Simulation summary

Within DFT-r2SCAN, W2NiLa2Sr2O12 (space group R-3m, #166) (P = 10 GPa) is found to have a largest spin moment on one atom of 1.627 μB. When W2NiLa2Sr2O12 (R-3) at ambient pressure is measured, the ordered moment is 1.84 μB (for Ni, 1.7 K, neutron powder diffraction).
Within TASK, CoHgC4N4Se4 (space group I-4, #82) is found to have a largest spin moment on one atom of 2.628 μB.
Within rVV10, C4H12Br4FeP (space group F-43m, #216) (biaxially strained by +2% in the (001) plane) is found to have a largest spin moment on one atom of 3.678 μB, an energy relative to the unstrained cell of 0.663 meV/atom and a mean in-plane stress, positive in tension of 0.341 GPa.
Within HSEsol, CrAl (space group Pm-3m) is found to have a largest spin moment on one atom of 3.576 μB.
Within DFT-HSE06, NiInF6 (space group R-3, #148) (antiferromagnetic order between adjacent (10-10) planes) is found to have a largest spin moment on one atom of 0.865 μB.
β-uranium(V,VI) oxide was studied in PBEsol+U+SOC, where its largest spin moment on one atom equals 0.777 μB and its largest orbital moment on one atom, in size equals 1.357 μB.
NbCrBa2O6 (space group Fm-3m, #225) (+1.6% axial strain in the [111] direction) was studied in DFT-PBEsol (remark: not the ground state), where its largest spin moment on one atom equals 2.636 μB, its magnetocrystalline anisotropy (positive for an easy axis) equals -0.003 meV/atom, its magnetocrystalline anisotropy per volume (positive for an easy axis) equals -0.038 MJ/m³, its orbital moment of the most magnetic element equals -0.036 μB, its energy relative to the unstrained cell equals 2.464 meV/atom and its uniaxial stress, positive in tension equals 4.133 GPa.
Within DFT-r2SCAN, trirutile VTa2O6 (biaxially strained by +3% in the (001) plane) (remark: not the ground state) is found to have a largest spin moment on one atom of 2.464 μB, a median energy of the optical transitions of 5.171 eV, an energy relative to the unstrained cell of 22.13 meV/atom and a mean in-plane stress, positive in tension of 10.19 GPa.